trigonal intermetallic Ag₂CuSn [P3m1], P = 10 GPa; r2SCAN meta-GGA; lattice constant a: 2.961 Å; lattice constant c: 8.704 Å; theoretical density: 9.997 g/cm³; mean nearest-neighbour distance: 2.683 Å; shortest Sn–neighbor distance in the first coordination shell: 2.687 Å; longest Sn bond length in the first coordination shell: 2.961 Å
monoclinic hafnium tungsten titanium oxide HfWTi₂O₈ [Pm], (001) plane strained biaxially by -0.5%; GGA-PBE; calculated VBM–CBM gap: 0.00 eV
GeSi3O8 [Cmmm], +1.6% biaxial strain in the (001) plane; GGA-PBEsol; static dielectric constant κ: 12.9
monoclinic ordered InSbSe₁.₅Te₁.₅ [Cm]; SevenNet-0+D3(BJ) (machine-learned potential); formation energy per atom: -0.31 eV atom⁻¹
rhombohedral GaAlNP [R3m]; PBEsol+D3(BJ); G_VRH: 57.00 GPa; VRH Young's modulus: 146.7 GPa; second-order elastic constant C11: 191.7 GPa; second-order elastic constant C12: 59.68 GPa; second-order elastic constant C13: 70.84 GPa; second-order elastic constant C33: 260.6 GPa
orthorhombic indium tantalum oxide InTaO₄ [Cmmm], (100) plane strained biaxially by +1%; PBE0@PBE; calculated VBM–CBM gap: 5.00 eV
HfRh3 [Pm-3m], -3.6% biaxial strain in the (001) plane; r2SCAN meta-GGA (remark: without LO-TO splitting); highest optical phonon frequency at Γ: 232 1/cm
cubic bismuth antimonide BiSb [Fm3̄m]; RPBE; mean carrier speed at the Fermi energy: 7.296 10⁵ m/s
rhombohedral PtSiCSn [R3m]; rev-vdW-DF2; theoretical density: 8.960 g/cm³; mean nearest-neighbour distance: 2.118 Å; lattice constant a: 3.296 Å; lattice constant c: 41.83 Å; Pt-site bond distance averaged over the first neighbor shell: 2.440 Å
orthorhombic ordered Hg₀.₅Mg₀.₅Se₀.₅Te₀.₅ [Pmm2]; SevenNet-l3i5 (machine-learned potential); cell volume per atom: 32.3 Å³ per atom
cubic intermetallic RbAu [Pm3̄m]; GGA-PBE; calculated VBM–CBM gap: 0.41 eV
cubic intermetallic SrTl [Pm3̄m]; r²SCAN+D3(BJ); density of states N(E) averaged over approximately E_F ± 0.2 eV: 0.511 states/eV per atom; mean carrier speed at the Fermi energy: 8.826 10⁵ m/s
Hf2TiVN4 [P4mm], at 4 GPa; CHGNet 0.3.0 (machine-learned potential); cell volume per atom: 10.4 Å³ per atom
Zr2NbCN2 [Cm], Cm order with 44% unlike pairs; DFT-LDA (remark: doubtful: it includes the strain energy of another functional's geometry); formation energy per atom: -1.36 eV atom⁻¹
trigonal indium lead hafnium oxide In₂PbHfO₄ [P3̄m1]; MACE-MPA-0 (machine-learned potential); G_VRH: 14.56 GPa; VRH Young's modulus: 37.57 GPa; second-order elastic constant C11: 122.7 GPa; second-order elastic constant C12: 40.31 GPa; second-order elastic constant C13: 4.98 GPa; second-order elastic constant C33: 21.92 GPa
RbCuMnS2 [I-4m2], +1% biaxial strain in the (100) plane; GGA-PBEsol; net magnetic moment μ: 0.00 μ_B/atom
Au3Sb [Pmm2]; GGA-PBEsol; density of states N(E) averaged over approximately E_F ± 0.2 eV: 0.317 states/eV per atom; mean carrier speed at the Fermi energy: 8.191 10⁵ m/s
tetragonal magnesium hafnium nitride MgHfN₂ [I4̄2d]; HSE06@PBE; calculated E_g^dir: 3.835 eV
hexagonal-diamond Ge [P63/mmc]; Tersoff (force field); second-order elastic constant C44: 53.63 GPa; Poisson's ratio (Voigt–Reuss–Hill average): 0.195; Vickers hardness H_V from an empirical formula: 8.770 GPa; longitudinal acoustic velocity (polycrystalline average): 5.362 km s⁻¹; v_t (polycrystal): 3.301 km s⁻¹; elastic Debye temperature θ_D: 383.4 K [observed: Ge (Fd-3m): Poisson's ratio 0.28, microindentation hardness 7.644 GPa, longitudinal speed of sound 5400 m/s (low frequency), transverse speed of sound 3.18 km/s (298 K, quasi-isotropic); Ge (diamond, Fd-3m): Debye temperature 374 K (300 K)]
LiAg7 [Fm-3m], on the lattice of LiPt7; DFT-LDA; bulk modulus B: 199 GPa
VH2 [I4/mmm], on the lattice of CrH2; GGA-PBE; density of states N(E) averaged over approximately E_F ± 0.4 eV: 0.482 states/eV per atom; highest Γ-point phonon frequency of the simulation cell: 1483 1/cm
tetragonal strontium hafnium tin oxide Sr₂HfSnO₆ [I4/m]; GGA-PBE (remark: doubtful: it includes the strain energy of another functional's geometry); formation energy per atom: -2.83 eV atom⁻¹
cubic intermetallic NaAg₂ [Fd3̄m], P = 2.5 GPa; GGA-PBE; density of states N(E) averaged over approximately E_F ± 0.2 eV: 0.279 states/eV per atom
monoclinic SiO₂ [C2]; HSE06@PBE; calculated E_g^dir: 7.473 eV [observed: SiO2 (P42/mnm): optical gap 8.75 eV (single crystal, 290 K, optical absorption threshold)]
cubic perovskite PbTiO₃, Pmmm initial structure; SCAN; G_VRH: 112.3 GPa; VRH Young's modulus: 285.2 GPa; total energy with respect to the P4mm structure: 22.05 meV per atom; Poisson's ratio (Voigt–Reuss–Hill average): 0.270; longitudinal acoustic velocity (polycrystalline average): 6.533 km s⁻¹ [observed: PbTiO3 (P4mm): Young's modulus 81 GPa (298 K); PbTiO3 (phase not stated): Poisson's ratio 0.2 (approximate, ceramic with PbTiO3 main phase)]
tetragonal terbium telluride TbTe [I4/mmm]; GGA-PBE (remark: not the ground state); cell volume per atom: 30.9 Å³ per atom [observed: TbTe (Fm-3m): volume 28.40 Å³/atom (diffraction)]
Cu2ZnSnSe4 [I-42m], -3% uniaxial strain along [001]; PET-OMat-S (machine-learned potential); cell volume per atom: 23.7 Å³ per atom [observed: unstrained Cu2ZnSnSe4 (I-42m): volume 22.93 Å³/atom (diffraction)]
orthorhombic ordered AlP₀.₇₅As₀.₂₅ [Amm2]; SevenNet-l3i5 (machine-learned potential); formation energy per atom: -0.61 eV atom⁻¹
layered perovskite Li₂SrTa₂O₇ [I4/mmm]; GGA-PBE; cell volume per atom: 12.1 Å³ per atom [observed: volume 11.83 Å³/atom (diffraction)]
GaBNP [P-6m2], -0.5% biaxial strain in the (0001) plane; PBE+D3(BJ); harmonic average of the effective mass of holes over crystal directions: 0.234 m₀; strain energy per atom: 1.390 meV per atom; average in-plane stress (tensile positive): -2.821 GPa
tetragonal intermetallic Ti₂PdZn [P4/mmm], (001) plane strained biaxially by +2%; rSCAN (remark: doubtful); strain energy per atom: 3.134 meV per atom
monoclinic ordered Hf₀.₅Ti₀.₅O₂ [C2/m]; GGA-PBE; shortest Ti–neighbor distance in the first coordination shell: 1.886 Å